Simulation summary

WC gives α-GeTe in R3m (-1.5% biaxial strain in the (0001) plane) a lowest q = 0 optical phonon frequency ν$_{opt}$ (minus sign if imaginary) of 85.29 1/cm.

SevenNet-0 (machine-learned potential) gives CuCo2O3 in I4/mmm (remark: not the ground state; doubtful: it relaxed to a cell whose proportions differ from the given one's by over 8%) a lowest q = 0 optical phonon frequency ν$_{opt}$ (minus sign if imaginary) of 83.74 1/cm.

CHGNet 0.3.0 (machine-learned potential) gives VGaSr$_2$O$_6$ in Fm-3m, No. 225 a lowest q = 0 optical phonon frequency ν$_{opt}$ (minus sign if imaginary) of -103.2 1/cm.

DFT-PBEsol predicts that Hg2SSe in P3m1 (-2.4% biaxial strain in the (0001) plane) has a lowest q = 0 optical phonon frequency ν$_{opt}$ (minus sign if imaginary) of 19.36 1/cm.

PET-OMat-S (machine-learned potential) predicts that Zr$_2$Pb$_3$Te$_7$ in I4/mmm, No. 139 has a lowest q = 0 optical phonon frequency ν$_{opt}$ (minus sign if imaginary) of -71.77 1/cm.

PBE+D3(BJ) gives In$_3$PSb$_2$ in I-4m2, No. 119 (biaxially strained by +1.5% in the (001) plane, cell otherwise fixed) a lowest q = 0 optical phonon frequency ν$_{opt}$ (minus sign if imaginary) of 36.54 1/cm.

SevenNet-l3i5 (machine-learned potential) gives Al3InGaN5 in R3m a lowest q = 0 optical phonon frequency ν$_{opt}$ (minus sign if imaginary) of 79.24 1/cm.

Experiment gives unstrained GaN (P63mc) an electronic permittivity of 5.47 (from refractive index squared). Experiment gives unstrained GaN (wurtzite, P63mc) a refractive index of 2.5 (298 K, near band gap energy). DFT-PBE predicts that wurtzite gallium mononitride (sheared by +3.6% between the [0001] and [11-20] axes) has a lowest q = 0 optical phonon frequency ν$_{opt}$ (minus sign if imaginary) of 137.6 1/cm, an average high-frequency dielectric constant of 6.002 and a direction-averaged n(0) of 2.450.

PET-OMat-S (machine-learned potential) gives YScInN3 in Imm2 a lowest q = 0 optical phonon frequency ν$_{opt}$ (minus sign if imaginary) of 116.0 1/cm.

RPBE gives AgIn in P-6m2 (+2.25% uniaxial strain along [11-20], other dimensions held) a lowest q = 0 optical phonon frequency ν$_{opt}$ (minus sign if imaginary) of 57.13 1/cm.

PET-MAD-S 1.6 (machine-learned potential) gives Ni$_2$KSe$_2$ in I4/mmm, No. 139 (biaxially strained by -2% in the (001) plane) a lowest q = 0 optical phonon frequency ν$_{opt}$ (minus sign if imaginary) of 39.40 1/cm.

DFT-PBEsol predicts that SnPb$_5$CaGeO$_2$ in Amm2, No. 38 has a lowest q = 0 optical phonon frequency ν$_{opt}$ (minus sign if imaginary) of -66.48 1/cm.

DFT-PBEsol gives Hg$_2$La in P6/mmm, No. 191 (remark: doubtful) a lowest q = 0 optical phonon frequency ν$_{opt}$ (minus sign if imaginary) of 46.85 1/cm.

BLYP predicts that PbSn$_2$Si in P-4m2, No. 115 has a lowest q = 0 optical phonon frequency ν$_{opt}$ (minus sign if imaginary) of 38.04 1/cm.

EAM (force field) gives Al$_2$Ti in Fm-3m, No. 225 (constrained to the PtAl$_2$ lattice) a lowest q = 0 optical phonon frequency ν$_{opt}$ (minus sign if imaginary) of 274.5 1/cm.

Experimentally, Al0.5Ga0.5N (alloy, P63mc) has an electronic permittivity of 4.4 (film, in the basal plane, infrared ellipsometry). DFT-PBE predicts that GaAlN2 in P3m1 (+2.25% biaxial strain in the (0001) plane, other dimensions held) has a lowest q = 0 optical phonon frequency ν$_{opt}$ (minus sign if imaginary) of 185.6 1/cm, an average high-frequency dielectric constant of 5.332, a direction-averaged n(0) of 2.309 and a signed birefringence (n$_ε$ − n$_ω$) of 0.019.

PBEsol+D3 gives trigonal elemental selenium in P3$_2$21, No. 154 (biaxially strained by +0.8% in the (0001) plane) a lowest q = 0 optical phonon frequency ν$_{opt}$ (minus sign if imaginary) of 135.6 1/cm.

PET-OMAD-S (machine-learned potential) predicts that ZnNaP in P4/nmm, No. 129 has a lowest q = 0 optical phonon frequency ν$_{opt}$ (minus sign if imaginary) of 113.1 1/cm.

MACE-MPA-0 (machine-learned potential) gives NbBiCa$_2$O$_6$ in P4/mmm, No. 123 a lowest q = 0 optical phonon frequency ν$_{opt}$ (minus sign if imaginary) of -232.0 1/cm.

CHGNet 0.3.0 (machine-learned potential) gives FePd in P4/mmm, No. 123 (constrained to the NiFe lattice) a lowest q = 0 optical phonon frequency ν$_{opt}$ (minus sign if imaginary) of 200.7 1/cm.

vdW-DF-cx predicts that AgCuBr2 in P-4m2 (on the lattice of AgCuCl2) (remark: doubtful: it relaxed to a cell whose proportions differ from the given one's by over 8%) has a lowest q = 0 optical phonon frequency ν$_{opt}$ (minus sign if imaginary) of 16.98 1/cm.

PBE+D3 gives cubic Ag2O in Pn-3m a lowest q = 0 optical phonon frequency ν$_{opt}$ (minus sign if imaginary) of 40.37 1/cm.

DFT-PBE predicts that cryolite-type ScNa3Cl6 ((001) biaxial strain, ε = -1.6%) has a lowest q = 0 optical phonon frequency ν$_{opt}$ (minus sign if imaginary) of 36.37 1/cm and an average high-frequency dielectric constant of 2.888.

DFT-PBEsol predicts that Mg3P2 in P-3m1 has a lowest q = 0 optical phonon frequency ν$_{opt}$ (minus sign if imaginary) of 162.3 1/cm, an average high-frequency dielectric constant of 9.323 and a direction-averaged n(0) of 3.053.

In experiments on unstrained TiO2 (rutile, P42/mnm), the electronic permittivity is 7.3 (square of refractive index) and the refractive index is 2.7 (pigment). DFT-PBEsol gives rutile TiO2 in P42/mnm (-3% biaxial strain in the (001) plane) a lowest q = 0 optical phonon frequency ν$_{opt}$ (minus sign if imaginary) of 83.74 1/cm, an average high-frequency dielectric constant of 8.092 and a direction-averaged n(0) of 2.845.

MACE-MPA-0 (machine-learned potential) predicts that NbHfO4 in Cmmm (constrained to the NbTiO4 lattice) has a lowest q = 0 optical phonon frequency ν$_{opt}$ (minus sign if imaginary) of -101.1 1/cm.

EAM (force field) predicts that hexagonal close-packed aluminium has a lowest q = 0 optical phonon frequency ν$_{opt}$ (minus sign if imaginary) of 131.9 1/cm.

DFT (LDA) gives CuSbF$_4$ in Cmmm, No. 65 (remark: doubtful) a lowest q = 0 optical phonon frequency ν$_{opt}$ (minus sign if imaginary) of -63.85 1/cm.

DFT (r2SCAN) gives Cd$_4$Se$_3$Te in P3m1, No. 156 (+3% axial strain along [0001] at fixed cross-section) a lowest q = 0 optical phonon frequency ν$_{opt}$ (minus sign if imaginary) of 26.54 1/cm.

RPBE predicts that CdHfCs$_2$Br$_6$ in P-3m1, No. 164 has a lowest q = 0 optical phonon frequency ν$_{opt}$ (minus sign if imaginary) of -135.6 1/cm.

SevenNet-l3i5 (machine-learned potential) predicts that Cd5ZnS5Se in P2 has a lowest q = 0 optical phonon frequency ν$_{opt}$ (minus sign if imaginary) of 43.82 1/cm.

DFT-PBEsol predicts that InGaN2 in Pmc21 (-1.5% uniaxial strain along [010]) has a lowest q = 0 optical phonon frequency ν$_{opt}$ (minus sign if imaginary) of 88.74 1/cm.